Calculated properties

In the lab, GaAl2N3 (alloy, P63mc) shows a band gap of 4.87 eV (film, optical transmittance and reflectance).
Task: estimate the mTASK result for GaAl2N3 (space group I4/mmm) (-0.8% biaxial strain in the (001) plane).
Answer: calculated smallest valence-to-conduction band gap at the same k-point 4.946 eV

Task: estimate the HSE06 result for Ca8N2P2TeSe (space group Amm2).
Answer: calculated smallest valence-to-conduction band gap at the same k-point 1.931 eV

Q: What does r2SCAN+D4 give for Zn6Se5O (space group Pm) (on the lattice of Zn6S5O)?
A: The calculated smallest valence-to-conduction band gap at the same k-point is 0.633 eV.

Task: estimate the DD-RSH-CAM result for MgZnTe2 (space group P-4m2) (-0.75% biaxial strain in the (001) plane).
Answer: calculated smallest valence-to-conduction band gap at the same k-point 3.021 eV

Task: estimate the HSE06 result for ordered Cd0.5Zn0.5Te (space group R3m) (+4.5% shear strain between [1-100] and [0001]).
Answer: calculated smallest valence-to-conduction band gap at the same k-point 1.599 eV

Measurements on unstrained TeO2 (alpha-TeO2 (paratellurite), P41212) find a smallest direct gap of 3.79 eV (powder, diffuse reflectance spectroscopy).
Task: estimate the HSEsol result for TeO2 (space group Fdd2) (+1% uniaxial strain along [010]).
Answer: calculated smallest valence-to-conduction band gap at the same k-point 5.119 eV

Task: estimate the HLE17 result for TeS2 (space group C2) (at 1 GPa).
Answer: calculated smallest valence-to-conduction band gap at the same k-point 1.679 eV

Task: estimate the LDA result for CsGaAsH (space group P3m1).
Answer: calculated smallest valence-to-conduction band gap at the same k-point 0.876 eV

Q: What does r2SCAN+SOC give for Cd3Zn2STe4 (space group Cm)?
A: The calculated smallest valence-to-conduction band gap at the same k-point is 1.016 eV.

Task: estimate the WC result for NaBO2 (space group Cmc2_1) (-3% uniaxial strain along [010]).
Answer: calculated smallest valence-to-conduction band gap at the same k-point 4.326 eV

Q: What does B3PW91 give for TiSi2C3 (space group P3m1) (-1% uniaxial strain along [0001])?
A: The calculated smallest valence-to-conduction band gap at the same k-point is 2.470 eV.

Task: estimate the TASK result for Li2SrPbBi2 (space group P-3m1).
Answer: calculated smallest valence-to-conduction band gap at the same k-point 0.991 eV

Task: estimate the r²SCAN result for ordered AgCl0.75Br0.25 (space group I-42m) (-1.5% uniaxial strain along [001]).
Answer: calculated smallest valence-to-conduction band gap at the same k-point 1.601 eV

Task: estimate the GW (G0W0@PBEsol) result for K6OTe2 (space group P-3m1).
Answer: calculated smallest valence-to-conduction band gap at the same k-point 2.687 eV

Task: estimate the mBJ result for SnGeSeTe (space group R3m).
Answer: calculated smallest valence-to-conduction band gap at the same k-point 0.679 eV

Task: estimate the HSEsol+SOC result for SrCaZrPbO6 (space group R3) (+1.6% uniaxial strain along [1-100]).
Answer: calculated smallest valence-to-conduction band gap at the same k-point 3.974 eV